formula	symmetry	system	method	remark	highest phonon wavenumber at q = 0 (without LO–TO splitting) [cm-1]	expt.
YZrAg$_{2}$	Amm2, no. 38	-	PET-MAD-S 1.6 (machine-learned potential)	without LO-TO splitting	170	-
3R-CuAlO$_{2}$	-	-	PBEsol	without LO-TO splitting	753	highest zone-centre phonon = 767 cm⁻¹ (delafossite, powder, Raman spectroscopy)
K$_{2}$Na$_{2}$TiTe$_{4}$	C222, no. 21	(100) plane strained biaxially by +2%, remaining dimensions unchanged	MACE-MPA-0+D3(BJ) (machine-learned potential)	without LO-TO splitting	287	-
Ba2ScAgO4	P4/mmm	-	vdW-DF3-opt1	without LO-TO splitting	613	-
NiAs-type IrSn	-	+1.5% (11$\bar{2}$0) biaxial strain	MACE-MPA-0 (machine-learned potential)	without LO-TO splitting	156	-
LaZrCo2Si2	P-3m1	-3% biaxial strain in the (0001) plane	r2SCAN	without LO-TO splitting	358	-
Cd$_{2}$SiO$_{4}$	I$\bar{4}$2d, no. 122	-	PBEsol	without LO-TO splitting	894	-
Mg$_{6}$Ga$_{3}$Si$_{2}$Ge	C2, no. 5	-	r2SCAN	without LO-TO splitting	339	-
Hf$_{2}$As	I4/mmm, no. 139	-	PBEsol	without LO-TO splitting	172	-
Pb$_{2}$SnZnSe$_{4}$	Pm, no. 6	-	r2SCAN	without LO-TO splitting	208	-
Hg4PbSe4Te	Imm2	-	MACE-MPA-0 (machine-learned potential)	without LO-TO splitting	145	-
Ba$_{3}$As$_{2}$P	P$\bar{6}$2m, no. 189	-	PBEsol	without LO-TO splitting	416	-
Ag$_{2}$HgBr$_{2}$I$_{2}$	P1, no. 1	(010) plane strained biaxially by +1.5%, remaining dimensions unchanged	r2SCAN	without LO-TO splitting	139	-
Na$_{2}$CsNbO$_{4}$	I$\bar{4}$2m, no. 121	-2% (001) biaxial strain	HSE06	without LO-TO splitting	836	-
CsVOBrCl$_{3}$	P1, no. 1	+1% (100) biaxial strain	PBEsol	without LO-TO splitting	1044	-
Zn$_{6}$S$_{3}$Se$_{2}$Te	P3m1, no. 156	(0001) plane strained biaxially by +1.5%, remaining dimensions unchanged	PBEsol	without LO-TO splitting	318	-